Simulation summary

Task: estimate the LDA result for orthorhombic selenium trioxide in Cmcm (under an applied pressure of 1 GPa) (remark: doubtful: it relaxed to a cell whose proportions differ from the given one's by over 8%).
Answer: volume 14.8 Å³ per atom
In experiments on SeO3 (P-421c) at ambient pressure, the volume is 15.32 Å³/atom (diffraction).

Task: estimate the SOGGA result for La2Pt3ZnSb4 in P-4m2.
Answer: volume 22.3 Å³ per atom

Q: What does PET-OMAD-S (machine-learned potential) give for Cs2Zn2SbP in Pmmn?
A: The volume is 31.2 Å³ per atom.

Q: What does HSE06 give for tetragonal CoUSb₂ in P4/nmm (remark: not the ground state; doubtful)?
A: The volume is 21.9 Å³ per atom.

Q: What does PBEsol give for Au4Cu3In in I4/mmm (+2.4% uniaxial strain along [100])?
A: The volume is 15.4 Å³ per atom.

Task: estimate the PBEsol result for cadmoselite (cadmium selenide) (-1.2% strain applied along the [11̄00] axis).
Answer: volume 28.0 Å³ per atom
When unstrained CdSe (P63mc) is measured, the volume is 28.05 Å³/atom (diffraction).

Q: What does MACE-MPA-0 (machine-learned potential) give for monoclinic CuAuK₂Se₂ in C2/m (-0.75% biaxial strain parallel to (010))?
A: The volume is 32.2 Å³ per atom.

Task: estimate the GAM result for rhombohedral MoCuF₆ in R3̄.
Answer: volume 14.4 Å³ per atom